Computed values

When monoclinic Cu2ZnSiSe2S2 in Pc (temperature: 300) is calculated with Boltzmann equation in r²SCAN, the lattice thermal conductivity (κ_xx + κ_yy + κ_zz)/3 at 300 K (r2SCAN, BTE) is 4.33 W/m·K, the minimum principal component of κ_ph(300 K) from the BTE at the r²SCAN level is 4.15 W/m·K, the highest-to-lowest directional ratio of lattice thermal conductivity κ_l at 300 K obtained by solving the BTE with r2SCAN force constants is 1.09, the average relative linewidth ⟨Γ/ω⟩ at 300 K from the r2SCAN phonon Boltzmann equation is 2.81 % and the off-diagonal fraction κ_OD/κ_L at 300 K (BTE, r2SCAN) is 2.90 %.
We ran r²SCAN on the (10-14) surface of rhombohedral Ba3SeO6 in R-3 and found that its E_surf is 0.7 J/m2.
When Bi2InS4 in R-3m is calculated with r²SCAN+rVV10, the V/N is 25 Å3/atom.
When orthorhombic Hf5ZnSnSb2 in Cmcm is calculated with r²SCAN, the V/N is 20 Å3/atom.
When ZrVO4 in C2/m (double counting: following, bands: r2scan, kelvin: 600, wavelength: 633) is calculated with r²SCAN+DMFT at 600 K with no U on the anions, paramagnetic, at long wavelengths, the long-wavelength refractive index from DMFT is 2.31.
We ran r²SCAN on monoclinic Ba2SrTeO6 in C2/m and found that its net magnetic moment μ is 0.0 μB/atom.
When cubic Ca6ZrO8 in Fm-3m is calculated with HSE06, the calculated smallest direct band-gap energy E_g,dir is 5.76 eV.
When orthorhombic TlCuThSe3 in Cmcm is calculated with r²SCAN, the shear modulus is 12 GPa and the modulus of elasticity in tension is 32 GPa.
Measurements on BaMoO4 (I41/a) find a volume of 16.67 Å³/atom (298 K, diffraction). We ran r²SCAN on scheelite-type barium molybdate in I4_1/a and found that its V/N is 17 Å3/atom.
When orthorhombic Ca2GeSe2S2 in Ama2 is calculated with TASK, the calculated energy difference ΔE_g between the smallest direct and fundamental band gaps in TASK is 0.00 eV.
We ran r²SCAN on the (103) surface of tetragonal Mg4CuIn3 in P4/mmm and found that its E_surf is 0.6 J/m2.
When MgO (Fm-3m) is measured, the thermal conductivity is 37.7 W/(m K) (cubic, 311 K) and the thermal conductivity is 38 W/(m K) (ceramic, 298 K). We ran r²SCAN on rock-salt magnesium oxide and found that its lattice thermal conductivity along the a axis at 300 K from the Boltzmann transport equation with r2SCAN is 58.15 W/m·K, its phonon thermal conductivity along b at 300 K from r²SCAN Boltzmann transport calculations is 58.15 W/m·K, its phonon thermal conductivity along the c axis at 300 K from r2SCAN Boltzmann transport calculations is 58.15 W/m·K, its phonon mean free path at which the normalized cumulative κ_L reaches 0.5 (BTE with r2SCAN, T = 300 K) is 43.2 nm, its r2SCAN-BTE orientationally averaged lattice thermal conductivity at 300 K in the isotopically pure limit is 66.31 W/m·K and its four-phonon scattering rate of heat-carrying phonons normalized to their total rate at 300 K (Boltzmann equation, r2SCAN functional) is 10.2 %.
When tetragonal MnInAlS4 in I-4 is calculated with r²SCAN+rVV10 with independent particles and HSE06's gap, the Abbe number is 16.5, the high-frequency dielectric constant ε_∞ in the independent-particle approximation is 5.15 and the abs. coeff. (589 nm) is 0.00 per μm.
We ran r²SCAN+U on tetragonal RaSrCu2O4 in P4/mmm and found that its largest site-resolved magnetic moment is 0.52 μ_B, its saturation magnetic polarisation J_s is 0.00 T and its energy of the lowest non-ferromagnetic order relative to the ferromagnetic state is -109 meV per magnetic atom.
When rhombohedral UNbC2 in R-3m is calculated with r²SCAN, the net magnetic moment μ is 0.0 μB/atom.
As measured, LaSe (Fm-3m) has a volume of 27.82 Å³/atom (diffraction). When B1 lanthanum monoselenide is calculated with GGA-PBEsol, the V/N is 27 Å3/atom.